Calculated properties

When Hf2Si (P-62m) is calculated with HSE, the volume is 19.0 Å³ per atom.
When CdHg5S2Se4 (P1) is calculated with GGA-PBEsol, the volume is 27.7 Å³ per atom.
We ran PET-OMat-S (machine-learned potential) on ordered Ta1.75Nb0.25C (Pm) and found that its volume is 14.0 Å³ per atom.
When MnZnGa4O8 (F-43m) is calculated with BEEF-vdW, the volume is 11.1 Å³ per atom.
When NiAuSn4 (P4/mmm) is calculated with GGA-PBEsol, the volume is 22.3 Å³ per atom.
When 2H-VSe2 (P63/mmc) is calculated with r²SCAN+D3(BJ)-ATM, the volume is 20.6 Å³ per atom.
We ran r²SCAN on Cs2AgAuBr6 (I4/mmm) and found that its volume is 34.4 Å³ per atom.
We ran MACE-MPA-0 (machine-learned potential) on Ti2CoNiSi2 (Pmc21) and found that its volume is 13.2 Å³ per atom.
We ran SevenNet-0 (machine-learned potential) on CdGaAsS (R3m) and found that its volume is 24.9 Å³ per atom.
We ran r²SCAN on FeAsTe (P21/c) and found that its volume is 17.9 Å³ per atom.
In experiments on LaNbO4 (C2/c), the volume is 13.85 Å³/atom (diffraction). When LaNbO4 (Cmc21) is calculated with MACE-MPA-0+D3(BJ) (machine-learned potential), the volume is 13.9 Å³ per atom.
In experiments on SbNbO4 (Pna21), the volume is 13.47 Å³/atom (diffraction). We ran HSE on SbNbO4 (C2/c) and found that its volume is 13.1 Å³ per atom.
Experimentally, IrSn4 (I41/acd) has a volume of 22.66 Å³/atom (diffraction). When IrSn4 (P4/nbm) is calculated with LAK, the volume is 24.4 Å³ per atom.
Experiment gives PbTiO3 (P4mm) a volume of 12.63 Å³/atom (diffraction). We ran r²SCAN on macedonite (PTO) and found that its volume is 13.0 Å³ per atom.
When MgLa2 (P4/mmm) is calculated with PET-OMat-S (machine-learned potential), the volume is 33.5 Å³ per atom.
We ran GGA-PBEsol on Fe3Co2Pd (P4/mmm) and found that its volume is 11.7 Å³ per atom.
When HfRhPdSn (F-43m) is calculated with PET-OMAD-S (machine-learned potential), the volume is 16.9 Å³ per atom.
When RbLiZnTe2 (I-4m2) is calculated with GGA-PBEsol (remark: doubtful: it relaxed to a cell whose proportions differ from the given one's by over 8%), the volume is 28.7 Å³ per atom.
When PdAg4Sn (C2/m) is calculated with SevenNet-0 (machine-learned potential), the volume is 18.3 Å³ per atom.
When La4RuAu3 (Pmm2) is calculated with GGA-PBEsol, the volume is 25.6 Å³ per atom.
When Ba2MgAu6Al (R-3m) is calculated with PET-OMat-S (machine-learned potential), the volume is 25.8 Å³ per atom.
We ran MACE-MPA-0 (machine-learned potential) on Ru3Co4Rh (Pmm2) and found that its volume is 12.5 Å³ per atom.
We ran PET-MAD-S 1.6 (machine-learned potential) on ordered Ru5Si0.5Ge0.5 (C2/m) and found that its volume is 13.6 Å³ per atom.
We ran HSE on Cs2BeO2 (C2/m) and found that its volume is 23.5 Å³ per atom.
We ran HSE on FrPbCO3F (P-6m2) and found that its volume is 18.8 Å³ per atom.
When Sr3TaNbO8 (R3m) is calculated with mBEEF, the volume is 16.1 Å³ per atom.
When PdPtCu2 (P4/mmm) is calculated with r²SCAN+SOC, the volume is 13.3 Å³ per atom.
When Ga2GeTe (I-42d) is calculated with HSE, the volume is 26.8 Å³ per atom.
When Ca3Bi3As2PSe2S (P1) is calculated with MACE-MPA-0 (machine-learned potential), the volume is 26.9 Å³ per atom.
When Ta2Se3 (P21/m) is calculated with r²SCAN, the volume is 20.4 Å³ per atom.
When Y3NiPtAg3 (P-62c) is calculated with r²SCAN, the volume is 21.1 Å³ per atom.
When Co4Pt5Ni4 (I4/m) is calculated with EAM (force field), the volume is 12.3 Å³ per atom.